LiVF4 (space group I41md), +1.2% biaxial strain in the (100) plane; PBEsol; max. atomic spin moment m_s: 1.491 μB; energy relative to the unstrained structure: 1.261 meV per atom; average in-plane stress (σ_xx + σ_yy)/2 (tensile > 0): 1.633 GPa
nickel phosphorus trisulfide (NiPS3) (space group No. 12); rVV10; max. atomic spin moment m_s: 1.149 μB; vs experimental value: ordered moment = 1.05 μB (monoclinic layered honeycomb, for Ni, quoted from earlier experiment)
YCuV3O8 (space group P3m1); PBE+U; max. atomic spin moment m_s: 1.090 μB
nickel tantalate (NiTa2O6) (space group No. 2); PBE; max. atomic spin moment m_s: 1.586 μB; vs experimental value: NiTa2O6 (P42/mnm): ordered moment = 1.93 μB (for Ni, at 2 K, by neutron diffraction, on a powder)
ScBi2FeO6 (space group No. 146), (0001) in-plane biaxial strain of +0.75%; PBEsol+U (remark: not the ground state); max. atomic spin moment m_s: 4.240 μB
La3FeAl2O9 (space group No. 123), (001) in-plane biaxial strain of -3%; PBEsol (remark: doubtful); max. atomic spin moment m_s: 2.042 μB; energy relative to the unstrained structure: 28.19 meV per atom
VHfZrNbO8 (space group No. 82), under 6 GPa; r2SCAN; max. atomic spin moment m_s: 1.486 μB
spinel nickel germanate, (001) in-plane biaxial strain of +1.5%; PBEsol0; max. atomic spin moment m_s: 1.704 μB; vs experimental value: unstrained Ni2GeO4 (spinel, Fd-3m): ordered moment = 2.2 μB (for Ni, neutron diffraction)
MnZnTe2 (space group Cm), +1.5% biaxial strain in the (010) plane; HSE06; max. atomic spin moment m_s: 4.447 μB
RbAgVF6 (space group Imma); r2SCAN; max. atomic spin moment m_s: 1.240 μB
V2Se3Te, sheet, -1.2% biaxial strain in its plane; PBE; max. atomic spin moment m_s: 0.923 μB; energy relative to the unstrained structure: 3.063 meV per atom; average in-plane stress (tensile positive): -1.121 N/m
MgCr4O8 (space group No. 216); PBE; max. atomic spin moment m_s: 2.374 μB
AgCuCr3O7 (space group No. 69); PBE+U; max. atomic spin moment m_s: 2.690 μB
Eu2AlSi (space group No. 15); PBE+U; max. atomic spin moment m_s: 6.740 μB
Mg4Mn12CdGa12 (space group No. 217); PBE; max. atomic spin moment m_s: 3.110 μB
LiCoSi2O6 (space group No. 9); r2SCAN; max. atomic spin moment m_s: 3.030 μB
NiSnO2Cl2, two-dimensional (2D) nanosheet, uniaxially strained by -0.75% along a shortest lattice vector; HSEsol; max. atomic spin moment m_s: 1.658 μB
CoZr3O4F6 (space group No. 225); r2SCAN; max. atomic spin moment m_s: 2.760 μB
Tl2MnF4 (space group No. 91); r2SCAN; max. atomic spin moment m_s: 4.610 μB
LiVOF3 (space group No. 4); r2SCAN; max. atomic spin moment m_s: 1.090 μB
CsMnPtF5 (space group No. 74); PBE+U; max. atomic spin moment m_s: 4.660 μB
Na2NiTiO4 (space group P2/m), -0.75% biaxial strain in the (100) plane; PBE; max. atomic spin moment m_s: 1.550 μB; energy relative to the unstrained structure: 1.097 meV per atom; average in-plane stress (σ_xx + σ_yy)/2 (tensile > 0): -1.813 GPa
EuFe2As2 (space group I4/mmm); PBE; max. atomic spin moment m_s: 6.510 μB; vs experimental value: ordered moment = 6.8 μB (for Eu, in the orthorhombic phase that it takes on cooling)
HfVO4 (space group No. 4); HSE06; max. atomic spin moment m_s: 1.012 μB
TiAlO3 (space group No. 161); HSE06; max. atomic spin moment m_s: 0.694 μB
HFeO2 (space group No. 2), under 4 GPa; r2SCANh; max. atomic spin moment m_s: 4.122 μB; vs experimental value: HFeO2 (α (goethite), Pnma) at ambient pressure: ordered moment = 4 μB (for Fe)
Cr6Mn16Ge6Si (space group No. 225); PBE; max. atomic spin moment m_s: 3.170 μB
Mo4InSe8 (space group F-43m), +3% uniaxial strain along [110]; PBEsol (remark: doubtful: the cells may differ in a second way, such as a distortion that only some of them made, so their differences needn't come from the stated change); max. atomic spin moment m_s: 0.192 μB; energy relative to the unstrained structure: 1.198 meV per atom; longitudinal stress in uniaxial tension (+) or compression (−): 2.377 GPa
neodymium monosulfide (NdS) (space group No. 225); HSE06; max. atomic spin moment m_s: 3.042 μB
ilmenite-type manganese metastannate (space group No. 148), (0001) in-plane biaxial strain of +1.5%; mBJ; max. atomic spin moment m_s: 4.614 μB
KLaRu2O6 (space group No. 123); HSEsol (remark: doubtful); max. atomic spin moment m_s: 1.393 μB
V2SbPSe6, two-dimensional (2D) nanosheet; HSE06; max. atomic spin moment m_s: 2.182 μB